{"formula": "Li2HgOCl2", "sg": "Cmc21", "xc": "r²SCAN+rVV10", "atomic volume [Å^3/atom]": 19}
{"formula": "N1 Ti2 Zn1", "sg": "P6₃/mmc, no. 194", "xc": "DFT (r2SCAN)", "volumetric mass density [g cm⁻³]": 5.59, "ΔE vs. competing phases [meV atom⁻¹]": 39, "E_coh [eV/atom]": 5.05, "N(E_F) [per eV per atom]": 0.47}
{"formula": "CsRbO", "sg": "F-43m", "xc": "r²SCAN+rVV10", "enthalpy of formation [eV/atom]": -1.1}
{"formula": "NaAgSr2O4", "sg": "P4/mmm", "case": "temperature: 300", "xc": "Boltzmann equation in PET-MAD (on a structure that the potential relaxed and DFT didn't)", "cutoff MFP giving half of the total lattice thermal conductivity at room temperature by the BTE with a machine-learned force field [nm]": 9.2}
{"formula": "metaboric acid (HBO₂)", "sg": "P2₁2₁2₁, no. 19", "case": "gap: G0W0", "xc": "the Bethe-Salpeter equation (on r²SCAN's bands, from G0W0's gap)", "calculated energy of the lowest optically active exciton (with E_g from G0W0) [eV]": 10.07}
{"formula": "P2S", "sg": "Imm2", "case": "temperature: 300", "xc": "Boltzmann equation in PET-MAD, on a structure that the potential relaxed and DFT didn't", "coherence fraction κ_C/κ_L at room temperature (MLIP, BTE) [%]": 2, "fraction of the scattering of heat-carrying phonons arising from four-phonon (4ph) processes at room temperature in a Boltzmann transport calculation with a machine learning interatomic potential (MLIP) [%]": 10, "cutoff MFP giving half of the total lattice thermal conductivity at room temperature by the BTE with a machine-learned force field [nm]": 57.0}
{"formula": "osmium diboride (OsB₂)", "sg": "P6₃/mmc, no. 194", "xc": "DFT-PBEsol", "bulk modulus of elasticity [GPa]": 342, "shear modulus μ [GPa]": 198, "modulus of elasticity in tension [GPa]": 498, "measured": "OsB2 (Pmmn): bulk modulus = 365 GPa (X-ray diffraction under pressure), Young's modulus = 410 GPa"}
{"formula": "AgScCr2O8·2H2O", "sg": "P-1", "xc": "r²SCAN+rVV10", "volumetric mass density [g cm⁻³]": 3.58, "ΔE vs. competing phases [meV atom⁻¹]": -30, "E_coh [eV/atom]": 4.67}
{"formula": "K2PbF6", "sg": "P-3m1", "xc": "DFT (r2SCAN)", "atomic volume [Å^3/atom]": 16}
{"formula": "chalcopyrite CuBS₂", "xc": "DFT (r2SCAN)", "enthalpy of formation [eV/atom]": -0.4}
{"formula": "Lu1 O2 Rb1", "sg": "I-42d, no. 122", "xc": "DFT (r2SCAN)", "volumetric mass density [g cm⁻³]": 5.82, "ΔE vs. competing phases [meV atom⁻¹]": 111, "E_coh [eV/atom]": 5.53, "measured": "Lu1 O2 Rb1 (R-3m): density = 7.6 g/cm³"}
{"formula": "Ag1 K2 P1 S4", "sg": "I-4, no. 82", "xc": "DFT (r2SCAN)", "volumetric mass density [g cm⁻³]": 2.78}
{"formula": "Na2 Sb2 Sr1 Zn1", "sg": "Pmn2₁, no. 31", "xc": "DFT (r2SCAN)", "enthalpy of formation [eV/atom]": -0.7}
{"formula": "Rh₃In₂S₂ shandite", "xc": "phonons alone in PBEsol, at 300 K", "electron mean free path at room temperature [nm]": 3.6}
{"formula": "BaTi2O5", "sg": "Cmm2", "xc": "DFT (r2SCAN)", "enthalpy of formation [eV/atom]": -3.3}
{"formula": "BaPd2Bi2", "sg": "P21/m", "xc": "phonons alone in r²SCAN, at 300 K", "electron λ_mfp (300 K, r2SCAN) [nm]": 5.7}